{"compound": "TiO2", "space_group": "Fd-3m", "system": "+1.2% biaxial strain in the (001) plane", "method": "MACE-MPA-0 (machine-learned potential)", "cell volume per atom [A^3/atom]": 25.0, "measured": "unstrained TiO2 (P42/mnm): volume 10.41 Å³/atom (diffraction)"}